Simulation summary

KYS2 in R-3m
functional: PET-OMAD-S (machine-learned potential)
cell volume per atom: 25 Å³/atom
lab value: volume = 25.54 Å³/atom (293 K, diffraction)

In₂Na₂OSe₃ in C2, on the lattice of Na2Ga2OSe3
functional: HSE06
calculated smallest valence-to-conduction band gap at the same k-point: 2.342 eV